First-principles data

CuO2Zn [P3m1], Ga_Zn, 11.1% Ga-doped by LDA → DOS near EF (about ±0.4 eV) 0.636 states/eV per atom
CdI2-type Se2Sn, 2D sheet, 4-layer slab by HSE06@PBE → calculated bandgap 1.15 eV; vs lab value: bulk Se2Sn (P-3m1): band gap = 1.2 eV (300 K, optical absorption)
GaTe, neutral Te_Ga in a sheet, Ga-rich limit, 36-atom supercell by PET-OMat-S (machine-learned potential) → defect formation enthalpy ΔHf 2.72 eV
CrSe2, sheet by HSE → calculated bandgap 0.00 eV
MgN2Re [P63/mmc], (11-20) surface, film 4.3 angstroms in thickness by r²SCAN → DOS near EF (about ±0.2 eV) 0.429 states/eV per atom
Ba4GeIn2Mg2Si3 [Fmm2] by GGA-PBEsol → average distance from Si to its 3 nearest neighbors 2.623 angstrom
AsIn4N3 [P-43m] by LDA → formation energy per atom -0.02 eV/atom
AsNbP [C2/m], (100) surface, film 8.0 angstroms in thickness by GGA-PBEsol (remark: doubtful: it includes the strain energy of another functional's geometry) → γ_surf 1.64 J/m^2
Al2Cu [P-3m1], (11-20) surface, film 5.7 angstroms in thickness by r²SCAN → average nearest-neighbor distance ⟨dNN⟩ 2.465 angstrom, film thickness (nucleus to nucleus) 4.248 angstrom, shortest interatomic contact 2.431 angstrom
LiMg7 [Im-3m] by GGA-PBE → DOS near EF (about ±0.4 eV) 0.390 states/eV per atom, alloy formation energy referenced to the Im-3m phases of lithium and magnesium -23.31 meV atom⁻¹, highest Γ-point phonon frequency of the simulation cell 290.6 cm-1
N8Si3Zr3 [Pm] by PET-MAD-S 1.6 (machine-learned potential) → highest Γ-point phonon frequency of the simulation cell 1027 cm-1
As3Li4PZn4 [P-43m] by PET-OMAD-S (machine-learned potential) → formation energy per atom -0.51 eV/atom
AsGe, Al_Ge (site 3 of 3) in a sheet, 8.33% Al-doped by rev-vdW-DF2 → WF 5.27 eV
Sr2ZrTiO6 [I4/m], (100) surface, 11.4 Å film by HSE → calculated bandgap 4.49 eV
InN4Sc2Y [I-4m2], neutral V_Y, periodic cell with 32 atoms by GGA-PBE (remark: doubtful: the moment doesn't fit the electron count, so bands are partly filled on this k-mesh) → net μ_spin per cell 1.161 μ_B, maximum spin magnetic moment on a single atom 0.106 μ_B
Ba5CaLiN2Na [Amm2] by PBE+D3(BJ) (remark: doubtful: it includes the strain energy of another functional's geometry) → excess enthalpy over a mechanical mixture of P-6m2 NaLiBa6N2 and P-6m2 NaLiCa6N2 10.54 meV atom⁻¹
Y2TaNbO8 [C2] by MACE-MPA-0 (machine-learned potential) → Voigt–Reuss–Hill shear modulus 62.61 GPa, isotropic Young's modulus in the Voigt–Reuss–Hill (VRH) scheme 163.7 GPa, VRH Poisson's ratio 0.307
GaInN2 [P3m1], neutral V_N (next to 3 Ga and 1 In), periodic cell with 36 atoms by GGA-PBEsol → average outward displacement of the defect's nearest neighbors 0.031 angstrom, displacement d_max of the most displaced host atom 0.347 angstrom
K2PtSi2 [P-3m1], (11-20) surface, film 5.7 angstroms in thickness by r²SCAN → electron affinity (EA) 2.50 eV
C3HfNbTa [P-3m1], Zr_Hf, 1 in every 6 substituted by WC (remark: doubtful: it includes the strain energy of another functional's geometry) → ΔE_sub 0.22 eV
MgO3Si [C2/m], (001) surface, film 5.5 angstroms in thickness by LDA → ionization potential (IP) 6.70 eV
Hg2Mg [I4/mmm], (110) surface, film 8.3 angstroms in thickness by GGA-PBE → average nearest-neighbor distance ⟨dNN⟩ 2.980 angstrom, film thickness (nucleus to nucleus) 5.970 angstrom, shortest interatomic contact 2.962 angstrom
C4NbTa2Ti [R3m], neutral V_C (next to 6 Ta), vs. pure elements, 32 atoms/cell by MACE-MPA-0 (machine-learned potential) → defect formation enthalpy ΔHf 0.43 eV
ZrTiO4 [C2/m], (110) surface, 7.3 Å film by GGA-PBEsol → ionization potential (IP) 7.40 eV
Mg2O6SnTi [R3] by GGA-PBEsol → me* 0.76 m_0
Mo2Si6W [C222] by GGA-PBEsol → cell length a 4.579 angstrom, lattice parameter b 7.925 angstrom, unit-cell parameter c 6.581 angstrom, D_calc 7.568 g/cm^3, average nearest-neighbor distance ⟨dNN⟩ 2.553 angstrom, shortest interatomic contact 2.543 angstrom
Ga3AsSb2 [P3m1], neutral As-on-Sb antisite (site 1 of 2), under +3% of biaxial strain in the (0001) plane ({111} on the underlying cubic axes), 24-atom cell, from the pure elements by LDA → defect formation enthalpy ΔHf -0.15 eV
beta-N4Si3 [P63/m], O_N (site 1 of 2), 1 in every 24 substituted by GGA-PBE → calculated maximum gap around the Fermi energy 4.210 eV, calculated energy gap between occupied and unoccupied states 0.000 eV; vs lab value: undoped N4Si3 (amorphous): band gap = 5.0 eV (approximate value)
I6K2Re [Fm-3m] by RPBE → magnetic moment 0.33 μ_B/atom
CdIn4O8Zn [F-43m], neutral V_In, vs. pure elements, 28 atoms/cell by MACE-MPA-0 (machine-learned potential) → defect formation enthalpy ΔHf 7.78 eV
CrCS [Pmn21] by SevenNet-l3i5 (machine-learned potential) (remark: doubtful: it relaxed to a cell whose proportions differ from the given one's by over 8%) → formation energy per atom 0.18 eV/atom
GePt8Si7 [Pm] by GGA-PBEsol → DOS near EF (about ±0.4 eV) 0.254 states/eV per atom